CuY₃S₆ (P1̄, #2) / HSE06 / computed smallest direct gap 0.889 eV
Bi₂Zn₄CsAs (P4/mmm, #123) / AM05 / density of states within about 0.2 eV of the Fermi level 0.274 states/eV per atom
WFeIr6 (P4/mmm) / vdW-DF-cx / net moment 0.00 μB/atom
PbGe9 (I-4m2), +0.5% biaxial strain in the (100) plane / PBEsol / volume 24.6 Å³/atom
BiMgCsBr₆ (P3̄1c, #163) / PET-MAD-S 1.6 (machine-learned potential) / bulk modulus 16 GPa
C₂₀H₁₇N₃O₃ (P1, #1) / mTASK (remark: doubtful) / mean electron mass 7.72 m_e
C₁₀H₂₄Cu₂N₄O₈ (P1̄, #2) / MVS (remark: not the ground state; doubtful) / hole mass (harmonic mean over directions) 4.019 m_e
Sr4PdAu3 (Pmm2), +1.5% uniaxial strain along [001] / r2SCAN / longest distance from Au to its first shell of neighbours 3.397 Å / mean transverse strain -0.444 %
PtNb (Pmma, #51) / rSCAN (remark: doubtful: it includes the strain energy of another functional's geometry) / energy of formation -0.67 eV/atom
CO₂ (carbon dioxide) (Pbcn, #60), 2 GPa / HLE17 / computed smallest direct gap 8.322 eV
PbAu₆Ti (C2/m, #12) / PET-OMAD-S (machine-learned potential) (remark: without LO-TO splitting) / top optical phonon 200 cm-1
Pb10SSeTe8 (C2/m) / PET-OMat-S (machine-learned potential) / shear modulus (Hill average) 18.45 GPa / Young's modulus (Hill average) 47.59 GPa / Poisson's ratio (Hill average) 0.290 / longitudinal speed of sound in a polycrystal 2.828 km/s / transverse speed of sound in a polycrystal 1.538 km/s / elastic Debye temperature 157.5 K
PtFe₈ (I4/mmm, #139), moments aligned ferromagnetically / PBEsol / volume 11.7 Å³/atom
MgMnCo2 (R-3m), on the lattice of MgMnRh2 / PBEsol (remark: doubtful) / elastic Debye temperature 372.2 K
C₁₀H₁₀Br₂N₂ (P1̄, #2), 4 GPa / HSE06+D3(BJ) / volume 9.6 Å³/atom
VRh₃As₄ (Pm, #6) / r2SCAN / density 8.726 g/cm³ / mean distance to the nearest neighbour 2.457 Å / lattice constant a 5.633 Å / lattice constant b 3.592 Å / lattice constant c 6.202 Å / β of the conventional cell 90.78 °
NaSbF6 (Fm-3m) / SevenNet-0 (machine-learned potential) / volume 18.8 Å³/atom; vs lab value: volume = 17.13 Å³/atom (diffraction)
Hf3PtSe8 (P-3m1), -1.5% biaxial strain in the (0001) plane / r²SCAN+D3(BJ) / strain normal to the (0001) plane 0.945 %
CuCl₂ (copper(II) chloride) (P2₁/c, #14) / r²SCAN+rVV10 / net moment 0.33 μB/atom
Ba6Mo2N6O (R-3) / PBEsol / elastic Debye temperature 248.6 K
beta-zinc pyrovanadate (C2/m, #12) / r2SCAN / lattice constant a 6.506 Å / lattice constant b 8.492 Å / lattice constant c 4.986 Å / density 4.293 g/cm³ / mean distance to the nearest neighbour 1.768 Å / β of the conventional cell 104.6 °
Zn₅MgS₆ (C222, #21), uniaxial [001] strain of -3%, laterally clamped / PBEsol / hole mass (harmonic mean over directions) 0.437 m_e / median energy of the optical transitions 6.300 eV / energy relative to the unstrained cell 5.988 meV/atom / uniaxial stress, positive in tension -3.070 GPa
CrMgRbCl₆ (P312, #149), ferromagnetic (101̄0) planes stacked antiferromagnetically / HSE06 / net moment 0.00 μB/atom
C13H6S12 (P-1), at 0.5 GPa / WC / mean electron mass 2.38 m_e
InBiPb₂S₅ (Cmc2₁, #36) / PET-OMat-S (machine-learned potential) (remark: doubtful: it relaxed to a cell whose proportions differ from the given one's by over 8%) / lowest optical phonon at the zone centre (negative if imaginary) 14.55 cm⁻¹
Ru₃Nb₂Mn₃ (Cmmm, #65) / PET-OMat-S (machine-learned potential) (remark: without LO-TO splitting) / top optical phonon 261 cm-1
FePt2Ni (P2/m) / PBEsol / density 15.78 g/cm³ / mean distance to the nearest neighbour 2.617 Å / lattice constant a 4.523 Å / lattice constant b 2.694 Å / lattice constant c 4.652 Å / β of the conventional cell 110.4 °; vs lab value: FePt2Ni (ferronickelplatinum, P4/mmm): density = 15.39 g/cm³
AlInNSb (Pmc2₁, #26) / MS2 (remark: doubtful) / density of states within about 0.2 eV of the Fermi level 0.377 states/eV per atom
In₂Cd₄Ca₃ (C2/m, #12), at the lattice parameters of Ca₃Ag₄In₂ / vdW-DF / density of states within about 0.2 eV of the Fermi level 0.410 states/eV per atom
TaGaSrO₅ (C2/c, #15), uniaxial strain ∥ [010]: -1.5% / PBEsol / volume 13.6 Å³/atom
CoIr₃Ru₃ (Cm, #8), FM configuration / PBEsol / volume 13.3 Å³/atom
C₂HgN₂ (I4̄2d, #122), sheared by +4.5% between the [110] and [001] axes / HSE06+D3 / mean electron mass 1.32 m_e